Computed values

crystal, space group, system, method, remark, result, experimental value
blue gold (AuIn₂), -, -, BEEF-vdW, -, K0 41 GPa, -
AgCd₂GaS₄, Pmn2₁, -, r2SCAN, -, ΔHf -0.7 eV/atom, -
K2ReH9, P-62m, -, r2SCAN+D3, -, unit cell dimension a 9.419 angstrom; cell parameter along the c axis 5.439 angstrom, "a = 9.607, c = 5.508 Å (hexagonal)"
Cs, Im-3m, -, HSE06, -, unit cell dimension a 6.233 angstrom, a = 6.067 Å (bcc)
barium nickel tantalate (Ba₃NiTa₂O₉), P3̄m1, -, PBE0, -, calculated band-gap energy 5.8 eV, -
KOs2O6, Fd-3m, -, r2SCANh, -, calculated band-gap energy 0.0 eV, "band gap = 0 eV (a metal, no gap)"
filled skutterudite CeFe₄P₁₂, -, -, BLYP, -, spin moment of cerium 0.00 μB, -
monoclinic chlorate of potash, -, -, r2SCAN0, -, calculated Eg (direct) 8.44 eV, band gap = 8.0 eV (reflection and photoemission yield spectra)
BaMnO3, P63mc, -, "r2SCAN+U, harmonic", without LO-TO splitting, highest-frequency Γ mode without LO–TO splitting 667 1/cm, "highest zone-centre phonon = 663 cm⁻¹ (polycrystal, 300 K, infrared reflectivity)"
Ag2GeS3, Cmc21, -, LDA, -, unit cell dimension a 11.536 angstrom; cell length b 6.801 angstrom; cell parameter along the c axis 6.373 angstrom, "a = 11.788, b = 7.075, c = 6.343 Å (300 K, synchrotron powder XRD, on the paper's own axes)"
full-Heusler Co₂MnGe, -, -, vdW-DF-cx, -, cell volume per atom 11 Å³/atom, -
hashemite (barium chromate), -, -, LAK, -, K0 58 GPa, bulk modulus = 53 GPa (high-pressure X-ray diffraction in methanol-ethanol)
CuCd(SeO₃)₂, P2₁/c, r2SCAN-optimized structure, HSE06, -, calculated Eg (direct) 4.02 eV, -
Ni₂ZrSn, Fm3̄m, -, PBE, -, cell volume per atom 16 Å³/atom, volume = 15.45 Å³/atom (diffraction)
zinc-blende InP, F-43m, -, rev-vdW-DF2, -, shear modulus (isotropic average) 30.5 GPa; E_iso 78.6 GPa; isotropic Poisson's ratio 0.288; elastic stiffness coefficient c11 88.1 GPa; elastic stiffness coefficient c12 48.6 GPa; elastic stiffness coefficient c13 48.6 GPa, "shear modulus = 34.3 GPa (isotropic average of measured elastic constants), Young's modulus = 89 GPa, Poisson's ratio = 0.37 (zincblende, single crystal, 300 K, stress and strain within (111) plane, derived from measured elastic constants, ultrasound velocity), C11 = 102.2 GPa (single crystal, 298 K), C12 = 57.6 GPa (single crystal, 298 K)"
CeIr₂, Fd3̄m, -, optB86b-vdW, -, unit cell dimension a 7.581 angstrom, a = 7.571 Å (C15 Cu2Mg type)
A15 Cr₃Ir, -, -, revPBE, -, spin moment of chromium 1.23 μB, -
copper metaborate CuB₂O₄, -, -, PBE0, -, net magnetization 0.1 μB/atom, -
In(OH)3, R-3, -, HSE06+D3, -, calculated band-gap energy 4.7 eV, "In(OH)3 (cubic, Im-3): band gap = 4.99 eV (powder, UV-vis diffuse reflectance)"
crednerite CuMnO₂, -, after r2SCAN+U structural relaxation, G0W0@r2SCAN+U, -, calculated Eg (direct) 1.85 eV, -
trititanic acid (Ti₃O₅(OH)₂), C2/m, -, MS2, -, calculated Eg (direct) 3.54 eV, "Ti3O5(OH)2 (layered trititanate, C2/m): band gap = 3.65 eV (nanostructure, UV-vis diffuse reflectance)"
InAlP₂, I4̄2d, -, optB86b-vdW, -, unit cell dimension a 5.699 angstrom; cell parameter along the c axis 11.347 angstrom, -
hexagonal close-packed magnesium metal, -, -, r2SCAN+D3, -, elastic stiffness coefficient c33 80.8 GPa; elastic stiffness coefficient c44 24.4 GPa; elastic stiffness coefficient c66 21.0 GPa, "C33 = 61.7 GPa (single crystal, 298 K, adiabatic, ultrasonic pulse), C44 = 17 GPa (hexagonal, single crystal, 298 K, adiabatic), C66 = 16.9 GPa (hexagonal, single crystal, 298 K)"
KEuSiS₄, P2₁, -, vdW-DF3-opt2, -, spin moment of europium 6.38 μB, -